DFT-PBE run on ordered Hf1.5Zr0.5Co in Fd-3m, no. 227 finished: formation energy from the elements = -0.28 eV atom⁻¹
DFT-PBE run on B20 CoSi in P213 finished: formation energy from the elements = -0.61 eV atom⁻¹ [experiment: formation enthalpy -100.42 kJ/mol]
MACE-MPA-0 (machine-learned potential) run on A15 GaMo3 finished: formation energy from the elements = -0.17 eV atom⁻¹ [experiment: formation enthalpy -66.4 kJ/mol (powder, high-temperature direct synthesis calorimetry)]
DFT-PBE run on CaZn2PSb in P3m1 finished: formation energy from the elements = -0.54 eV atom⁻¹
PET-OMat-S (machine-learned potential) run on GeTe2Zn in P4/mmm, no. 123 finished: formation energy from the elements = -0.13 eV atom⁻¹
DFT (LDA) run on GaN5Sc3Y in R3m, no. 160 finished: formation energy from the elements = -1.89 eV atom⁻¹
DFT-PBE run on Fe6InGe6 in P6/mmm finished: formation energy from the elements = -0.01 eV atom⁻¹
SevenNet-l3i5 (machine-learned potential) run on INNi3Sn2 in R3m, no. 160 (remark: doubtful: it relaxed to a cell whose proportions differ from the given one's by over 8%) finished: formation energy from the elements = 0.04 eV atom⁻¹
DFT (LDA) run on SiTi in Pm-3m, no. 221 finished: formation energy from the elements = -0.35 eV atom⁻¹ [experiment: SiTi (Pnma): formation enthalpy -143 kJ/mol (mass spectrometry)]
PET-OMat-S (machine-learned potential) run on GeRu4V in P-6, no. 174 finished: formation energy from the elements = 0.05 eV atom⁻¹
DFT-r2SCAN run on ordered Sn0.5GeSi1.5N4 in Pm, no. 6 (remark: doubtful: two programs disagree under PBEsol) finished: formation energy from the elements = -0.57 eV atom⁻¹
DFT-PBE run on CrN2W in P-6m2, no. 187 (remark: not the ground state) finished: formation energy from the elements = -0.31 eV atom⁻¹
DFT-PBEsol run on AgK2Se4V in Fddd, no. 70 finished: formation energy from the elements = -0.82 eV atom⁻¹
PET-OMAD-S (machine-learned potential) run on HgPbSTe in R3m, no. 160 finished: formation energy from the elements = -0.13 eV atom⁻¹
DFT-PBEsol run on F6MnRb3 in I4/mmm, no. 139 finished: formation energy from the elements = -2.61 eV atom⁻¹
revPBE run on AgAsCa in P-62m, no. 189 (remark: doubtful: it includes the strain energy of another functional's geometry) finished: formation energy from the elements = -0.76 eV atom⁻¹
SevenNet-0 (machine-learned potential) run on HfN3Zr2 in I4/mmm, no. 139 finished: formation energy from the elements = -1.74 eV atom⁻¹
LAK run on Ag10Cu2Sn3Sb in Pm (remark: doubtful: it includes the strain energy of another functional's geometry) finished: formation energy from the elements = 0.15 eV atom⁻¹
DFT-PBE run on HfNbO6Pb2 in I4mm, no. 107 (remark: doubtful: it includes the strain energy of another functional's geometry) finished: formation energy from the elements = -2.28 eV atom⁻¹
DFT-PBEsol run on K2O3Pb in Cmcm, no. 63 finished: formation energy from the elements = -1.27 eV atom⁻¹
DFT-PBE run on GaN4Sc2Y in R3m, no. 160, R3m chemical order, 30% hetero-pairs finished: formation energy from the elements = -1.32 eV atom⁻¹
DFT-PBEsol run on Mo7N8Nb in P3m1, no. 156 (remark: doubtful: it includes the strain energy of another functional's geometry) finished: formation energy from the elements = -0.71 eV atom⁻¹
WC run on C4Ta3Ti in Cmmm, no. 65 (remark: doubtful: it includes the strain energy of another functional's geometry) finished: formation energy from the elements = -0.79 eV atom⁻¹
r²SCAN+SOC run on ordered Hf0.5Zr0.25Ti0.25Si in Pm, no. 6 (remark: doubtful: it includes the strain energy of another functional's geometry) finished: formation energy from the elements = -0.86 eV atom⁻¹